{"compound": "Li3VO4", "space_group": "P2/c", "system": "-1% [010] uniaxial strain", "method": "HSE06", "cell volume per atom [Å³ per atom]": 8.3, "experiment": "unstrained Li3VO4 (Pmn21): volume 10.65 Å³/atom (diffraction)"}
{"compound": "BaSrGa2F10", "space_group": "Imm2", "method": "PBEsol", "cell volume per atom [Å³ per atom]": 15.7}
{"compound": "UNiP2", "space_group": "P4/nmm", "method": "LDA", "net magnetization [Bohr magnetons per atom]": 0.25}
{"compound": "Ti2Ta2Nb2C3", "space_group": "C2/m", "method": "rev-vdW-DF2", "density of states within about 0.2 eV of the Fermi energy [states/eV per atom]": 0.505}